Calculated properties

GFN1-xTB (tight binding) gives Al₄NP₃ in P3m1 a cell volume per atom of 19.4 Å³/atom.

r²SCAN+rVV10 predicts that SnPb₂CGe₂ in I4̄m2 has a cell volume per atom of 25.9 Å³/atom.

r²SCAN+D3(BJ)-ATM predicts that In4N2PSb in P3m1 (-3% biaxial strain in the (0001) plane) has a cell volume per atom of 21.1 Å³/atom.

r²SCAN+rVV10 predicts that Y₂Se₃ in P2₁/m has a cell volume per atom of 28.9 Å³/atom.

HSE06 hybrid DFT gives anti-ThCr2Si2-type La₂BiO₂ (-0.8% biaxial strain in the (001) plane) a cell volume per atom of 23.3 Å³/atom.

DFT (PBEsol) gives Al2ScSn in P4/mmm a cell volume per atom of 18.9 Å³/atom.

HSE06 hybrid DFT gives VPt in P4/nmm a cell volume per atom of 14.3 Å³/atom. Measurements on VPt (P4/mmm) find a volume of 14.08 Å³/atom (diffraction).

DFT-LDA gives CdZn₂S₃ in P3m1 (+1.6% biaxial strain in the (11-20) plane) a cell volume per atom of 20.5 Å³/atom.

vdW-DF3-opt1 gives WRu₂Zn in Fm3̄m (at 7.5 GPa) a cell volume per atom of 13.6 Å³/atom.

DFT (PBEsol) gives Ir₃InAl₂ in P4/mmm a cell volume per atom of 14.5 Å³/atom.

PBEsol+D3(BJ) gives ZnO in R3m (+1.5% uniaxial strain along [0001]) a cell volume per atom of 11.8 Å³/atom. In experiments on unstrained ZnO (P63mc), the volume is 11.90 Å³/atom (298 K, diffraction).

N12 gives ScInO₃ in Pnma a cell volume per atom of 11.8 Å³/atom.

r²SCAN+D3(BJ)-ATM gives PtCuTe₄ in P2/m a cell volume per atom of 24.4 Å³/atom.

MACE-MPA-0+D3(BJ) (machine-learned potential) gives InAlTe₃ in C2/m a cell volume per atom of 31.8 Å³/atom.

r2SCAN meta-GGA gives ordered Sn₀.₅Ge₀.₅ in Imm2 a cell volume per atom of 28.7 Å³/atom.

vdW-DF2 predicts that AuF₂ in Cmce has a cell volume per atom of 16.0 Å³/atom.

DFT (PBEsol) gives stannite-type Cu₂CdSiTe₄ (+0.5% biaxial strain in the (001) plane) a cell volume per atom of 27.4 Å³/atom.

BLYP gives 3R β-CuCNS in R3m (+2% uniaxial strain along [11-20]) a cell volume per atom of 18.8 Å³/atom. As measured, unstrained CuCNS (Pbca) has a volume of 16.53 Å³/atom (diffraction).

r²SCAN+D3(BJ) predicts that TiSnTe4 in P3m1 has a cell volume per atom of 30.3 Å³/atom.

PET-OMat-S (machine-learned potential) predicts that TiCrRu₂Ir₄ in P4/mmm has a cell volume per atom of 14.1 Å³/atom.

DFT (PBEsol) predicts that LiTlZrF₆ in P312 (-1.5% biaxial strain in the (0001) plane) has a cell volume per atom of 16.8 Å³/atom.

optPBE-vdW gives IrAl₄ in R3̄m a cell volume per atom of 15.9 Å³/atom.

HSE06 hybrid DFT gives In₂P₃N₅ in I4̄m2 (at 2 GPa) a cell volume per atom of 12.3 Å³/atom.

PET-OMat-S (machine-learned potential) predicts that Li₆YLuAs₄ in C2/m (+2% biaxial strain in the (100) plane) has a cell volume per atom of 17.9 Å³/atom.